Simulation summary

NiPtSi₄Zr₂ in Pm
functional: GGA-PBE
remark: doubtful: it includes the strain energy of another functional's geometry
E_f: -0.66 eV per atom

AsIn₃Sb₂ in Imm2
functional: GGA-PBEsol
cell parameter a: 4.515 Å
cell length b: 13.54 Å
unit-cell edge length c: 6.364 Å
crystal density: 5.660 g cm⁻³
mean nearest-neighbour distance: 2.703 Å
smallest first-neighbour distance of arsenic: 2.641 Å

MgSn3O4 in P4mm
functional: MACE-MPA-0+D3(BJ) (machine-learned potential)
remark: doubtful: the cell is unstable against strain in DFT
second-order elastic constant C44: 7.87 GPa
Poisson's ratio (Voigt–Reuss–Hill average): 0.332

AuIn2Sn2 in Aea2, +1.5% biaxial strain in the (001) plane
functional: GGA-PBEsol
cell volume per atom: 24.5 A^3/atom

ordered PtGe₀.₃₇₅Si₀.₆₂₅ in Pm
functional: PET-MAD-S 1.6 (machine-learned potential)
E_f: -0.61 eV per atom

Ge₂Si₂Ti₃V in Pm, under biaxial strain of +2.4% in the (010) plane
functional: vdW-DF-cx
mean density of states in a window of roughly ±0.2 eV centred on E_F: 0.544 states/eV per atom
elastic strain energy: 12.14 meV per atom
half-trace of the in-plane stress tensor (compression negative): 5.231 GPa

GdCu10P4 in C2/m
functional: PBE+U
cell parameter a: 23.05 Å
cell length b: 3.822 Å
unit-cell edge length c: 9.539 Å
∠(a, c) of the conventional cell: 94.40 °

Ni2In-type Rb₂S
functional: GGA-PBEsol
cell volume per atom: 31.7 A^3/atom
experimental value: Rb2S (Fm-3m): volume 37.31 Å³/atom (diffraction)

Au₄Ti in I4/m
functional: SCAN
cell volume per atom: 16.5 A^3/atom

SSeTeZn₃ in P3m1, under biaxial strain of -1.5% in the (0001) plane
functional: GGA-PBE
cell volume per atom: 23.8 A^3/atom

B-O₅Ta₂, [001], [010] shear strain component = +6.75%
functional: GGA-PBEsol
remark: doubtful
effective mass of electrons: 1.09 m₀

GaLi₃ in Fm3̄m, lattice parameters set to Li₃Ag values
functional: LDA
remark: without LO-TO splitting
highest-frequency Γ mode without LO–TO splitting: 391 cm^-1

CaCu₃O₁₂Ru₄ in Im3̄
functional: GGA-PBE
crystal density: 6.599 g cm⁻³
mean nearest-neighbour distance: 1.983 Å
cell parameter a: 7.466 Å
average Ca-site bond length (12 nearest neighbors): 2.628 Å
experimental value: a = 7.43 Å (cubic A-site ordered quadruple perovskite)

TiSi2TaC4 in P3m1, +3% uniaxial strain along [0001]
functional: GGA-PBE
cell parameter a: 3.209 Å
unit-cell edge length c: 11.13 Å
crystal density: 5.570 g cm⁻³
mean nearest-neighbour distance: 1.972 Å
smallest first-neighbour distance of titanium: 2.025 Å
longest Ti bond length in the first coordination shell: 2.156 Å

GeSb in P4/mmm
functional: GGA-PBE
density of states at the Fermi energy: 0.527 states/eV per atom
average Fermi velocity: 11.78 10⁵ m/s

Se₂Zr in P3̄m1, uniaxial strain ∥ [112̄0]: -4.5%, transverse dimensions constant
functional: HSE
remark: doubtful: so small a gap may close between the k-points
computed E_g: 0.05 eV
experimental value: unstrained Se2Zr (P-3m1): optical gap 1.2 eV (nominal composition, actually Se-deficient, optical measurements)

Ge₂Pd₆Si in P6̄
functional: BLYP
mean density of states in a window of roughly ±0.2 eV centred on E_F: 0.219 states/eV per atom

B2 CoFe in Pm-3m, at 3 GPa
functional: GGA-PBE
mean density of states in a window of roughly ±0.2 eV centred on E_F: 0.609 states/eV per atom
average Fermi velocity: 4.422 10⁵ m/s
spin polarisation in the vicinity of the Fermi level: -51.24 %
largest on-site spin moment: 2.907 Bohr magnetons
experimental value: CoFe (Pm-3m) at ambient pressure: ordered moment 2.8 μB (for Fe, ordered alloy, approximate, neutron diffraction and magnetization)

ordered ZrS₀.₅Se₁.₅, isolated sheet, lattice parameters set to Sn₂SSe₃ values
functional: GGA-PBE
EA: 5.17 eV

GeO₄Ti in F4̄3m
functional: GGA-PBE
Poisson's ratio (Voigt–Reuss–Hill average): 0.398
aggregate compressional wave velocity V_P: 7.545 km/s
polycrystalline shear wave velocity: 3.111 km/s
Debye temperature (elastic): 367.9 K

InN₄Sc₂Y in I4̄m2, under biaxial strain of +2% in the (001) plane, other dimensions fixed
functional: GGA-PBE
elastic strain energy: 11.78 meV per atom
half-trace of the in-plane stress tensor (compression negative): 7.188 GPa

Hf2SnO6 in P-3m1
functional: r²SCAN
E_f: -3.10 eV per atom

N₅Nb₄V in I4/mmm
functional: MACE-MPA-0 (machine-learned potential)
remark: without LO-TO splitting
highest-frequency Γ mode without LO–TO splitting: 498 cm^-1

4H-SZn, under biaxial strain of +1% in the (0001) plane
functional: LDA
m_h* (harmonic average over directions): 0.384 m₀
elastic strain energy: 1.754 meV per atom
half-trace of the in-plane stress tensor (compression negative): 1.669 GPa
experimental value: unstrained SZn (phase not stated): hole mass 0.57 m_e (weighted average)

InGa3N3Sb in P3m1
functional: LDA
mean density of states in a window of roughly ±0.2 eV centred on E_F: 0.135 states/eV per atom

ordered Ge₁.₅Sn₁.₅N₄ in R3̄m, under biaxial strain of -2% in the (112̄0) plane
functional: GGA-PBEsol
cell volume per atom: 11.2 A^3/atom

Ga₃Li in Pm3̄m, under biaxial strain of -2.4% in the (111) plane
functional: PET-OMAD-S (machine-learned potential)
cell volume per atom: 15.6 A^3/atom

Cl₂Li₅PS₄ in Amm2, -1.5% [010] uniaxial strain
functional: r²SCAN
cell volume per atom: 18.3 A^3/atom

S₆W₂Zr in P3m1, under biaxial strain of -1.5% in the (0001) plane
functional: PBE+D3(BJ)
elastic strain energy: 7.043 meV per atom
half-trace of the in-plane stress tensor (compression negative): -4.081 GPa

BiSbTe₃ in R3m
functional: B3PW91
computed smallest valence-to-conduction band gap at the same k-point: 0.644 eV

FeB-type TiSi in Pnma, at 10 GPa
functional: optB88-vdW
mean density of states in a window of roughly ±0.2 eV centred on E_F: 0.290 states/eV per atom

MnO₄Y₂ in Cmce
functional: r²SCAN
largest on-site spin moment: 4.430 Bohr magnetons